crystal; symmetry; case; method; result; experiment
ordered ZnSe0.5Te0.5; P-4m2; -; r²SCAN; theoretical Eg^dir 1.517 eV; ZnSe0.5Te0.5 (alloy, F-43m): band gap = 2.12 eV
Sr3HfZr2O9 (strontium hafnium zirconium oxide); P4/mmm; -; MACE-MPA-0 (machine-learned potential); average volume per atom 15 Å^3/atom; -
ZrSi2; Cmcm; +2.4% biaxial strain in the (001) plane; PBE; "a-axis length 3.794 angstrom; lattice constant b 15.15 angstrom; c-axis lattice parameter 3.631 angstrom; density ρ 4.689 g/cm3; average nearest-neighbour interatomic distance 2.598 angstrom; shortest Zr–X distance (X in the first shell) 2.748 angstrom"; "ZrSi2 (Cmcm): a = 3.698, b = 14.761, c = 3.665 Å (X-ray powder diffraction, on the paper's own axes); unstrained ZrSi2 (orthorhombic, Cmcm): density = 4880 kg/m³"
RuNiAl2 intermetallic; P4/mmm; -; LDA; average volume per atom 12 Å^3/atom; -
FePI; Pmn2_1; uniaxially strained by -1% along [010]; GW (G₀W₀@PBE); theoretical energy gap 0.7 eV; -
4H-ZnS; P6_3mc; P63mc symmetry prior to optimization; PBE; average volume per atom 20 Å^3/atom; volume = 19.81 Å³/atom (4-layer polytype, diffraction)
CuMnCrF6 (copper manganese chromium fluoride); P-31c; -; r²SCAN; magnetic moment 0.9 μB/atom; -
GeHf2N4; Pm; -; PET-OMat-S (machine-learned potential); minimum optical phonon frequency ω_min at the Γ point (imaginary modes negative) -123.6 cm^-1; -
Li2CuAs; Fm-3m; -; r2SCAN+D3(BJ); minimum optical phonon frequency ω_min at the Γ point (imaginary modes negative) 64.39 cm^-1; -
ThFe2 intermetallic; Fd-3m; at 6 gigapascals; PBEsol; "DOS near EF (about ±0.2 eV) 1.406 states/eV per atom; spin polarization ratio near the Fermi energy -49.58 %; maximum site-projected spin moment 1.475 μ_B"; -
ordered CdS0.25Se0.25Te0.5; Pm; at 1 gigapascals; PBE; effective mass of electrons 0.06 m0; -
In2GaP3 (indium gallium phosphide); P3m1; uniaxially strained by +1.5% along [0001]; PBEsol; strain averaged over the two transverse directions -0.338 %; -